First-principles data

r2SCAN linear response, Monte Carlo predicts that K2NiF4-type CrSr2O4 has a Néel temperature from linear-response theory of 82 K. Experiment gives it a Néel temperature of 112 K (roughly, by magnetisation, on a polycrystal). DFT-PBE gives MnCuNaSe2 (P2_1/m) a formation enthalpy of -0.59 eV per atom. DFT (r2SCAN) predicts that BaPd(IO3)4 (P1) has a magnetic moment of 0.00 μB/atom. r2SCAN+rVV10 predicts that HgCl (Immm) has a D_calc of 7.32 g/cm^3 and a cohesive energy of the solid of 1.77 eV per atom. Experiment gives Hg2Cl2 (I4/mmm) a cohesive energy of 631.21 kJ/mol (enthalpy of atomisation at 298 K). Experiment gives HgCl (calomel, I4/mmm) a density of 7.16 g/cm³.